| Crystal | Space group | System | Theory | Remark | Result | measured |
|---|---|---|---|---|---|---|
| Cs$_3$KH$_4$ | Pm$\bar{3}$m | - | PET-OMAD-S (machine-learned potential) | - | isotropic Poisson ratio (VRH) 0.246; longitudinal sound velocity v$_l$ (polycrystalline) 2.700 km/s; shear sound speed (polycrystalline) 1.566 km/s; elastic-constant Debye temperature T$_D$ 168.9 K | - |
| NaHgSbSe$_4$ | I$\bar{4}$ | - | GAM | - | direction-averaged hole mass m$_h$ (harmonic mean) 1.272 m0 | - |
| Au$_2$In$_2$SnSb | R3m | - | LDA | - | mean atomic volume 24.1 Å^3/atom | - |
| Sc$_3$TiRh$_2$ | P4mm | - | MS-B86bl | - | enthalpy of formation -0.56 eV atom⁻¹ | - |
| monoclinic Cs₂RbK₃At₆ | Cm | - | r2SCAN | - | direction-averaged hole mass m$_h$ (harmonic mean) 1.025 m0; E$_{mix}$ (ref. CsK$_2$At$_3$ and CsRb$_2$At$_3$, both P$\bar{3}$m1) 0.986 meV per atom | - |
| 1T-TaTe2 | P-3m1 | - | LDA+SOC | - | mean atomic volume 25.2 Å^3/atom | TaTe2 (C2/m): volume 26.32 Å³/atom (diffraction) |
| Sn3Si2 | Imm2 | +1% uniaxial strain along [010], other dimensions held | PBEsol | without LO-TO splitting | top zone-centre optical mode 372 cm⁻¹ | - |
| HfZrS4 | C2/m | - | rev-vdW-DF2 | - | mean atomic volume 22.9 Å^3/atom | - |
| MgCd$_3$S$_2$Te$_2$ | Pm | lattice fixed to that of MgZn$_3$S$_2$Te$_2$ | vdW-DF3-opt1 | - | calculated smallest valence-to-conduction band gap at the same k-point 0.832 eV | - |
| Sn2O3 | R-3 | - | LDA | doubtful: it relaxed to a cell whose proportions differ from the given one's by over 8% | mean atomic volume 16.1 Å^3/atom | - |
| Ba$_3$CaSbTe$_2$Cl | Immm | - | PET-MAD-S 1.6 (machine-learned potential) | - | bulk modulus K 30 GPa | - |
| Ca$_3$SnTe$_4$ | Pm$\bar{3}$m | - | PBEsol | - | G$_H$ 24.22 GPa; isotropic Young's modulus in the Voigt–Reuss–Hill (VRH) scheme 60.82 GPa; highest Gamma-point phonon wavenumber of the calculated cell 169.2 cm⁻¹; isotropic Poisson ratio (VRH) 0.256; longitudinal sound velocity v$_l$ (polycrystalline) 3.858 km/s; shear sound speed (polycrystalline) 2.210 km/s | - |
| Sr$_2$ScAuO$_6$ | Fm$\bar{3}$m | - | vdW-DF3-opt1 | - | frequency of the lowest Γ-point optical mode (negative values denote imaginary frequencies) -156.6 cm⁻¹ | - |
| CdHg$_3$STe$_3$ | Amm2 | (001) in-plane biaxial strain of +0.8% | Stillinger-Weber (force field) | - | mean atomic volume 31.6 Å^3/atom | - |
| Na$_2$PtI$_2$Br$_4$ | P$\bar{1}$ | - | r2SCAN | doubtful: it includes the strain energy of another functional's geometry | enthalpy of formation -1.07 eV atom⁻¹ | - |
| HfTaPt$_{10}$ | C2/m | (001) in-plane biaxial strain of -1% | r2SCAN | without LO-TO splitting | top zone-centre optical mode 187 cm⁻¹ | - |
| Cd$_3$Zn$_2$S$_4$Se | R3m | - | PBEsol | - | effective mass of electrons 0.11 m0 | - |
| TiWSi | Pnma | - | HISS | - | electronic DOS in a window of about ±0.4 eV centered on the Fermi energy 0.311 states/eV per atom | - |
| ZrNbGe2Sb2 | P4mm | - | MACE-MPA-0 (machine-learned potential) | - | mean atomic volume 20.1 Å^3/atom | - |
| SnGe3 | R3m | +1% biaxial strain in the (0001) plane | vdW-DF2 | - | mean atomic volume 30.4 Å^3/atom | - |
| NaLiZrSe$_3$ | C2/m | (001) in-plane biaxial strain of +1.6% | DD-RSH-CAM | - | calculated smallest valence-to-conduction band gap at the same k-point 2.565 eV | - |
| TaNbCu₃Al₃ | P4mm, No. 99 | -1.5% biaxial strain in the (001) plane | r2SCAN | - | electronic DOS in a window of about ±0.2 eV centered on the Fermi energy 0.475 states/eV per atom; energy relative to the unstrained structure 4.588 meV per atom; mean in-plane stress σ$_∥$ (positive = tensile) -3.466 GPa | - |
| SrHfF$_6$ | R$\bar{3}$m | - | r2SCAN | - | total (electronic + ionic) dielectric constant 25.4 | - |
| Ta$_2$WB$_6$ | R$\bar{3}$m | - | PET-OMAD-S (machine-learned potential) | - | mean atomic volume 8.9 Å^3/atom | - |
| Ti$_2$Pt$_2$Ni$_2$InAl | P$\bar{4}$m2 | - | OFR2 | - | mean atomic volume 14.5 Å^3/atom | - |
| Li$_4$Ge$_4$AsP$_3$ | R3m | - | HSE06 | - | mean atomic volume 19.2 Å^3/atom | - |
| Ti$_5$Zn | P4/mmm | - | HISS+SOC | - | electronic DOS in a window of about ±0.2 eV centered on the Fermi energy 0.771 states/eV per atom | - |
| NiIn$_2$ | Fm$\bar{3}$m | - | HISS | - | mean atomic volume 19.2 Å^3/atom | - |
| Ga$_3$NP$_2$ | Pmm2 | - | r2SCAN | - | mean atomic volume 16.9 Å^3/atom | - |
| SnMgSe2 | P63mc | -0.8% uniaxial strain along [1-100] | rVV10 | - | mean atomic volume 29.2 Å^3/atom | - |
| Li$_2$AlBS$_4$ | I$\bar{4}$ | - | HSE06 | without LO-TO splitting | top zone-centre optical mode 651 cm⁻¹ | - |
| Ru$_3$Zn$_2$Si | Cmmm | - | HSE06 | - | enthalpy of formation -0.26 eV atom⁻¹ | - |